First-principles data

compound & space group & case & theory & remark & result & measured \\
\hline
orthorhombic HfWTi$_2$C$_4$ & Pmmm & - & DFT-PBEsol & - & density of electronic states g(E) within roughly 0.2 eV on either side of the Fermi level 0.330 states/eV per atom; VRH shear modulus G 214.6 GPa; modulus of elasticity (Hill average) 517.8 GPa; Poisson's ratio (Voigt–Reuss–Hill average) 0.207; polycrystalline longitudinal elastic wave velocity v$_l$ 7.624 km s⁻¹; polycrystalline transverse sound velocity 4.636 km s⁻¹ & - \\
trigonal TiReS$_3$Se & P3m1 & - & DFT (LDA) & doubtful: it includes the strain energy of another functional's geometry & ΔH$_f$ -0.84 eV/atom & - \\
Ti2NbRhAl4 & Pmmm & - & DFT-HSE06 & doubtful: it includes the strain energy of another functional's geometry & ΔH$_f$ -0.61 eV/atom & - \\
cubic Ca$_3$InN & Pm-3m & - & SevenNet-l3i5 (machine-learned potential) & - & mean atomic volume 24.3 A^3/atom & - \\
orthorhombic Pb$_3$Ge$_3$Si$_2$ & Pmm2 & - & PET-OMat-S (machine-learned potential) & - & bulk elastic modulus 42 GPa & - \\
Mg3ZnHg2O6 & Pm & - & DFT-PBEsol & - & mean high-frequency relative permittivity 5.598; long-wavelength index of refraction (isotropic average) 2.366 & - \\
monoclinic Cd$_3$In$_2$GaP$_3$Se$_3$ & Cm & under 2 GPa & DFT-HSE06 & without LO-TO splitting & top zone-centre optical mode 364 cm^-1 & - \\
orthorhombic BaAu$_2$Si & Pmmn & - & DFT-PBEsol & - & elastic Debye temperature θ$_D$ 126.2 K & - \\
PtZr2S3Te3 & Cm & - & r2SCAN+D3(BJ) & - & mean atomic volume 25.1 A^3/atom & - \\
orthorhombic KZnAuSe$_2$ & Cmme & - & DFT-r2SCAN & - & mean atomic volume 26.9 A^3/atom & - \\
zincblende BAs & - & (110) in-plane biaxial strain of +1% & DFT-HSE06 & without LO-TO splitting & top zone-centre optical mode 715 cm^-1 & unstrained BAs (zinc blende, F-43m): highest zone-centre phonon 697.7 cm⁻¹ (single crystal, Raman spectroscopy) \\
hexagonal Mg$_3$ZnO$_4$ & P-6m2 & under 6 GPa & DFT-PBEsol & - & lowest ω$_{opt}$(Γ) (< 0 if imaginary) 151.5 cm^-1; mean κ$_{lat}$ (T = 300 K) 35.74 W/m-K; lattice thermal conductivity perpendicular to the c axis at room temperature 31.35 W/m-K; phonon thermal conductivity along the c-axis at room temperature 44.52 W/m-K; directionally averaged lattice thermal conductivity at room temperature without isotope scattering 37.39 W/m-K & - \\
B1 CdO & - & (001) in-plane biaxial strain of +0.8% & HISS & - & lowest ω$_{opt}$(Γ) (< 0 if imaginary) 234.8 cm^-1 & - \\
orthorhombic BeSiN$_2$ & Pna2$_1$ & (001) in-plane biaxial strain of -0.8% & DFT-r2SCAN & without LO-TO splitting & top zone-centre optical mode 967 cm^-1 & - \\
cubic Co$_2$Si & Fm-3m & - & MS-B86bl & - & ΔH$_f$ -0.11 eV/atom & Co2Si (Pnma): formation enthalpy -27.6 kcal/mol (298 K, listed as formation energy) \\
hexagonal SrCuAs & P-6m2 & - & DFT (LDA) & - & density of electronic states g(E) within roughly 0.4 eV on either side of the Fermi level 0.240 states/eV per atom & - \\